With LDA+U, we obtain for wolframite-type magnesium molybdate in P2/c, no. 13 a calculated maximum bandgap in the neighbourhood of the Fermi energy of 2.988 eV and a calculated ε(lowest unoccupied) − ε(highest occupied) of 2.988 eV. As measured, MgMoO4 (C2/m) has a band gap of 4.97 eV (single crystal, optical absorption edge).
Calculations on Sb incorporated on the S sublattice (Sb_S) (site 2 of 2) in selenium monosulfide (SeS) in P212121, no. 19 (1 in 16) with DD-r2SCANH (remark: doubtful) yield a calculated maximum bandgap in the neighbourhood of the Fermi energy of 0.970 eV.
Calculations on Pt incorporated on the Au sublattice (Pt_Au) in Rb2AuBi in Cmcm, no. 63 (1 in 8) with HSE06 yield a calculated maximum bandgap in the neighbourhood of the Fermi energy of 0.520 eV, a calculated ε(lowest unoccupied) − ε(highest occupied) of 0.503 eV, a net magnetic moment of the simulation cell (spin only) of 1 μB and a maximum spin magnetic moment on a single atom of 0.296 μB.
With HSE06, we obtain for InGaAl2P4 in I-4, no. 82 a calculated maximum bandgap in the neighbourhood of the Fermi energy of 2.345 eV and a calculated ε(lowest unoccupied) − ε(highest occupied) of 2.345 eV.
With HSE12, we obtain for Te incorporated on the S sublattice (Te_S) in Li2PbSnS2Se2 in C2, no. 5 (1 in 8) a calculated maximum bandgap in the neighbourhood of the Fermi energy of 2.579 eV and a calculated ε(lowest unoccupied) − ε(highest occupied) of 2.579 eV.
Calculations on a neutral vacancy on the Cr sublattice (V_Cr) in AuCr4GaS8 in F-43m, no. 216 (28-atom cell) with HSE12 (remark: not the ground state) yield a calculated maximum bandgap in the neighbourhood of the Fermi energy of 0.794 eV, a calculated ε(lowest unoccupied) − ε(highest occupied) of 0.794 eV, a net magnetic moment of the simulation cell (spin only) of 18 μB and a maximum spin magnetic moment on a single atom of 2.988 μB.
With HSE06, we obtain for Hf substituting for V in Ba3V2O8 in R-3m (1 in 4) a calculated maximum bandgap in the neighbourhood of the Fermi energy of 3.606 eV, a calculated ε(lowest unoccupied) − ε(highest occupied) of 1.558 eV, a net magnetic moment of the simulation cell (spin only) of 1 μB and a maximum spin magnetic moment on a single atom of 0.432 μB. In the lab, undoped Ba3V2O8 (R-3m) shows a band gap of 3.8 eV (powder, diffuse reflectance).
With BEEF-vdW, we obtain for MgCd5STe5 in P3m1, no. 156 a calculated maximum bandgap in the neighbourhood of the Fermi energy of 0.823 eV and a calculated ε(lowest unoccupied) − ε(highest occupied) of 0.823 eV.
Calculations on a neutral In vacancy (site 2 of 2) in RbYIn2I6 in R3 (30-atom cell) with r2SCANh yield a calculated maximum bandgap in the neighbourhood of the Fermi energy of 2.186 eV, a calculated ε(lowest unoccupied) − ε(highest occupied) of 0.785 eV, a net magnetic moment of the simulation cell (spin only) of 1 μB and a maximum spin magnetic moment on a single atom of 0.333 μB.
With optB88-vdW, we obtain for Ga2Al5P5As2 in Cm a calculated maximum bandgap in the neighbourhood of the Fermi energy of 1.456 eV and a calculated ε(lowest unoccupied) − ε(highest occupied) of 1.456 eV.
Calculations on Te incorporated on the Br sublattice (Te_Br) (next to 2 Be) in CsBeBr3 in Cmc21, no. 36 (1 in 18) with DSH (remark: doubtful) yield a calculated maximum bandgap in the neighbourhood of the Fermi energy of 3.429 eV.
Calculations on I incorporated on the Se sublattice (I_Se) in a sheet of Ga2SeS (1 in 8) with HSE06 yield a calculated maximum bandgap in the neighbourhood of the Fermi energy of 1.640 eV, a calculated ε(lowest unoccupied) − ε(highest occupied) of 0.776 eV, a net magnetic moment of the simulation cell (spin only) of 1 μB and a maximum spin magnetic moment on a single atom of 0.128 μB.
Calculations on neutral interstitial B (B_i) in r-boron nitride (50-atom cell) with GW (G0W0 from r2SCAN) (remark: doubtful) yield a calculated maximum bandgap in the neighbourhood of the Fermi energy of 2.004 eV. Experiment gives undoped BN (3-layer polytype, R3m) an optical gap of 5.95 eV (8 K, micro-photoluminescence).
With DD-RSH-CAM, we obtain for Na2B2Se7 in P-1, no. 2 a calculated maximum bandgap in the neighbourhood of the Fermi energy of 2.903 eV and a calculated ε(lowest unoccupied) − ε(highest occupied) of 2.903 eV.
Calculations on ilmenite nickel(II) titanate in R-3, no. 148 with HSE06 (remark: not the ground state) yield a calculated maximum bandgap in the neighbourhood of the Fermi energy of 3.757 eV, a calculated ε(lowest unoccupied) − ε(highest occupied) of 3.757 eV and a maximum spin magnetic moment on a single atom of 1.721 μB. Experiment gives it an ordered moment of 2.25 μB (for Ni).
Calculations on C incorporated on the N sublattice (C_N) in Zn2NBr in Pna21, no. 33 (1 in 8) with DD-RSH-CAM yield a calculated maximum bandgap in the neighbourhood of the Fermi energy of 3.021 eV, a calculated ε(lowest unoccupied) − ε(highest occupied) of 3.021 eV, a net magnetic moment of the simulation cell (spin only) of 1 μB and a maximum spin magnetic moment on a single atom of 0.499 μB. Experiment gives undoped Zn2NBr (Pna21) a band gap of 3.28 eV.
With CAM-B3LYP, we obtain for a neutral W-on-Mo antisite in W3MoS8 in P-6m2 (48-atom cell) a calculated maximum bandgap in the neighbourhood of the Fermi energy of 4.226 eV and a calculated ε(lowest unoccupied) − ε(highest occupied) of 4.226 eV. When Mo0.25W0.75S2 (alloy, P63/mmc) is measured, the band gap is 2.27 eV (1 layer, 300 K, scanning tunnelling spectroscopy).
With EV93, we obtain for a neutral Ni vacancy in MnNiF6 in R-3 (32-atom cell) (remark: doubtful: the moment doesn't fit the electron count, so bands are partly filled on this k-mesh) a calculated maximum bandgap in the neighbourhood of the Fermi energy of 1.336 eV and a calculated ε(lowest unoccupied) − ε(highest occupied) of 0.000 eV.
Calculations on Mn incorporated on the Sc sublattice (Mn_Sc) (site 2 of 2) in Ba3Sc4O9 in R-3m, no. 166 (1 in 12) with r2SCAN (remark: doubtful) yield a calculated maximum bandgap in the neighbourhood of the Fermi energy of 1.562 eV.
Calculations on MgPb2Sn2Se5 in Imm2, no. 44 with HISS+SOC yield a calculated maximum bandgap in the neighbourhood of the Fermi energy of 0.202 eV and a calculated ε(lowest unoccupied) − ε(highest occupied) of 0.202 eV.
Calculations on Pb8S3SeTe4 in R-3m, no. 166 with HSEsol yield a calculated maximum bandgap in the neighbourhood of the Fermi energy of 0.776 eV and a calculated ε(lowest unoccupied) − ε(highest occupied) of 0.776 eV.
With revPBE0, we obtain for Zn substituting for Cd in Mg3CdSe4 in P-43m (1 in 8) a calculated maximum bandgap in the neighbourhood of the Fermi energy of 3.793 eV and a calculated ε(lowest unoccupied) − ε(highest occupied) of 3.793 eV.
Calculations on Zn incorporated on the Hg sublattice (Zn_Hg) (next to 1 Se and 3 Te) in Cd3Hg3SeTe5 in P3m1, no. 156 (11.1% Zn) with HSE06 yield a calculated maximum bandgap in the neighbourhood of the Fermi energy of 0.399 eV and a calculated ε(lowest unoccupied) − ε(highest occupied) of 0.399 eV.
Calculations on Ag incorporated on the Ge sublattice (Ag_Ge) in GeSb4S7 in P-3m1, no. 164 (1 in 4) with rev-vdW-DF2 yield a calculated maximum bandgap in the neighbourhood of the Fermi energy of 0.292 eV and a calculated ε(lowest unoccupied) − ε(highest occupied) of 0.000 eV.
With HSE06, we obtain for H6Cu3NiO6Cl2 in R-3m, no. 166 a calculated maximum bandgap in the neighbourhood of the Fermi energy of 3.411 eV, a calculated ε(lowest unoccupied) − ε(highest occupied) of 3.411 eV and a maximum spin magnetic moment on a single atom of 1.750 μB.
With HSEsol, we obtain for a neutral O interstitial in MnPt3O6 in Cmmm (30-atom cell) (remark: not the ground state) a calculated maximum bandgap in the neighbourhood of the Fermi energy of 1.053 eV, a calculated ε(lowest unoccupied) − ε(highest occupied) of 1.053 eV, a net magnetic moment of the simulation cell (spin only) of 15 μB and a maximum spin magnetic moment on a single atom of 4.382 μB.
Calculations on Tl incorporated on the Rb sublattice (Tl_Rb) in Rb2LiInF6 in Fm-3m, no. 225 (1 in 8) with HSE06 yield a calculated maximum bandgap in the neighbourhood of the Fermi energy of 6.372 eV and a calculated ε(lowest unoccupied) − ε(highest occupied) of 6.372 eV.
Calculations on a neutral vacancy on the S sublattice (V_S) in a sheet of HfSn2S2Se4 (27-atom cell) with HISS yield a calculated maximum bandgap in the neighbourhood of the Fermi energy of 1.402 eV and a calculated ε(lowest unoccupied) − ε(highest occupied) of 1.402 eV.
Calculations on Y incorporated on the Sr sublattice (Y_Sr) in SrTaNO2 in I4cm, no. 108 (1 in 8) with HSE06 yield a calculated maximum bandgap in the neighbourhood of the Fermi energy of 2.484 eV and a calculated ε(lowest unoccupied) − ε(highest occupied) of 0.000 eV. Experimentally, undoped SrTaNO2 (perovskite, I4/mcm) has an optical gap of 2.2 eV (diffuse reflectance).
Calculations on Sr3Ca15BiTe17 in Cm, no. 8 with r2SCAN (remark: doubtful: a missing or small moment may come from starting with too little spin, or none) yield a calculated maximum bandgap in the neighbourhood of the Fermi energy of 1.616 eV and a calculated ε(lowest unoccupied) − ε(highest occupied) of 0.000 eV.
With PBEsol, we obtain for a neutral In-on-P antisite (site 1 of 3) in In5GaP6 in C2 (36-atom cell) (remark: doubtful: it relaxed to a cell whose proportions differ from the given one's by over 8%) a calculated maximum bandgap in the neighbourhood of the Fermi energy of 0.227 eV and a calculated ε(lowest unoccupied) − ε(highest occupied) of 0.000 eV.
With HSE06, we obtain for Hg incorporated on the Zn sublattice (Hg_Zn) (site 1 of 4) in Cd2Zn4S3Se3 in Pm, no. 6 (1 in 8) a calculated maximum bandgap in the neighbourhood of the Fermi energy of 1.950 eV and a calculated ε(lowest unoccupied) − ε(highest occupied) of 1.950 eV.